Simulation summary

EAM (force field) gives Fe₇Ni₃ (#12) a shear modulus (Hill average) of 37.17 GPa, a Young's modulus (Hill average) of 101.9 GPa, a Poisson's ratio (Hill average) of 0.371, a longitudinal speed of sound in a polycrystal of 4.707 km/s, a transverse speed of sound in a polycrystal of 2.133 km/s and an elastic Debye temperature of 317.0 K. Measurements on Fe0.7Ni0.3 (alloy, fcc, Fm-3m) find a longitudinal speed of sound of 4.65 km/s (polycrystal, 298 K, austenitic, 30% Ni, ultrasonic) and a transverse speed of sound of 2.69 km/s (polycrystal, 298 K, austenitic, 30% Ni, ultrasonic).

vdW-DF3-opt1 predicts that a neutral K interstitial in Ta2O5 (Cmmm) (28-atom cell) has a computed widest gap near the Fermi level of 2.286 eV and a computed gap between filled and empty levels of 0.000 eV. Measurements on undoped Ta2O5 (phase not stated) find a band gap of 4.0 eV (approximate).

HSE06 gives Ti3V2Al (Cmmm) (remark: doubtful: it relaxed to a cell whose proportions differ from the given one's by over 8%) a volume of 15.5 Å³ per atom.

r2SCAN gives In5GaAl3As9 (P1) (middle pair) (remark: doubtful: the reference from which the result counts may be unsound) an interaction energy of the pair (negative for attraction) of 0.090 eV.

MACE-MPA-0 (machine-learned potential) predicts that a (110) slab of CuAl₅ (#47) (6.7 Å thin film) has a surface energy of 0.73 J/m².

HSE06 predicts that Pb replacing Al (Pb_Al) in paraelectric BaAl₂O₄ (25% Pb-doped) has a computed widest gap near the Fermi level of 2.183 eV, a computed gap between filled and empty levels of 0.906 eV, a net spin moment of the cell of 1 μB and a largest spin moment on one atom of 0.217 μB. As measured, BaAl2O4 (P63) has an optical gap of 6.5 eV (roughly, at 10 K, by ultraviolet excitation spectroscopy, on a powder).

PET-MAD-S 1.6 (machine-learned potential) gives BiInS₃ (#62) a bulk modulus of 34 GPa.

BEEF-vdW gives neutral H at an interstitial site (Hᵢ) in Tl₂InBiBr₆ (#146) (vs. pure elements, 30 atoms/cell) (remark: doubtful: it includes the strain energy of another functional's geometry) a defect formation energy of 1.40 eV.